Computed values

Hf3N4V (No. 166), Nb_{Hf} (site 1 of 3), doped with 5.56% niobium
functional: PBEsol
electronic density of states near the Fermi level (within about 0.4 eV): 0.451 states/eV per atom

SnSi3Se8 (C2)
functional: HSE06
atomic volume: 28 Å³ per atom

(100) MoTi surface (No. 59), slab thickness = 8.9 Å
functional: HISS
computed energy gap: 0.0 eV

AlPdPt2Ti3Zn2 (No. 38)
functional: PBEsol
bulk modulus B0: 172 GPa

BaO8S2Sr (No. 164)
functional: HSE06
computed width of the largest electronic gap close to EF: 6.789 eV
computed HOMO-LUMO energy gap ΔEHL: 6.789 eV

NaCl-type tin monoselenide, Hf_{Sn}, doped with 6.25% hafnium
functional: HSE06
computed HOMO-LUMO energy gap ΔEHL: 0.000 eV

Cd7Se5Te2 (No. 160)
functional: r²SCAN
cell parameter a: 4.424 Å
cell length c: 75.81 Å

CdSb2Si (No. 122)
functional: PBEsol
remark: doubtful: the gap is so narrow that the bands may be inverted
electron effective mass m*: 0.02 m_e

(010) O3Sr surface (No. 41), slab thickness = 12.9 Å
functional: HSE06
average nearest-neighbor distance: 1.694 Å
geometric slab thickness excluding atomic radii: 11.17 Å
shortest interatomic distance d_min: 1.417 Å

PbZnTe2 (R3m)
functional: sX-LDA
remark: doubtful
electron effective mass m*: 0.32 m_e

(110) Al3LaSc2 surface (No. 123), slab thickness = 7.3 Å
functional: MACE-MPA-0 (machine-learned potential)
surface energy: 1.1 J/m²

Nb2C (diniobium carbide) (No. 62), (010) slab, slab thickness = 9.2 Å
functional: PBEsol
electronic density of states near the Fermi level (within about 0.2 eV): 0.590 states/eV per atom

In5NiY3, (10-10) surface slab, thickness: approx. 13 Å, indexing: ordered cell
functional: HISS
computed energy gap: 0.0 eV

VF3 (vanadium(III) fluoride) (No. 62)
functional: r2SCAN+rVV10
atomic volume: 12 Å³ per atom
experiment: VF3 (R-3c): volume = 12.95 Å³/atom (diffraction)

rock salt magnesium telluride
functional: M06-SX
median photon energy of the optical transitions: 5.234 eV

paramelaconite (Cu4O3), As_{O} (site 1 of 2), 1 out of 12
functional: HSE06
remark: doubtful: it includes the strain energy of another functional's geometry
ΔE_sub: 5.6 eV

cubic BaFeO3 (Pm-3m), Ni substituting for Fe, 1 in 7
functional: HSE06
total spin moment per cell: 24 μ_B

TeO2 (Fdd2), (010) surface, 10.6 Å film
functional: r²SCAN
surface energy: 0.5 J/m²

Hf2ZrC2N (P-3m1), (11-20) surface, 9.8 Å film
functional: PBEsol
electronic density of states near the Fermi level (within about 0.2 eV): 0.324 states/eV per atom

(100) AsHLi2Sr surface (No. 63), slab thickness = 6.3 Å
functional: SG4
computed direct band gap: 1.473 eV

HgS5SeZn5 (No. 156), Te_{S} (site 5 of 5), 1 out of 20
functional: LDA
remark: doubtful: it includes the strain energy of another functional's geometry
ΔE_sub: 1.3 eV

AgCl6Fr2Sc (No. 139), S_{Cl}, 1 out of 18
functional: r2SCAN0
remark: doubtful: the run may have ended in a false, metastable or unconverged electronic or spin state
computed width of the largest electronic gap close to EF: 3.781 eV
computed HOMO-LUMO energy gap ΔEHL: 0.000 eV
largest atomic spin magnetic moment: 0.730 μ_B

(010) CuSbSe3Sn surface (No. 11), slab thickness = 6.0 Å
functional: HSE06
computed energy gap: 1.3 eV

Bi3Te4 (No. 166), 2D sheet, thickness of 2 layers
functional: r2SCAN+D3(BJ)
cleaving energy: 0.3 J/m²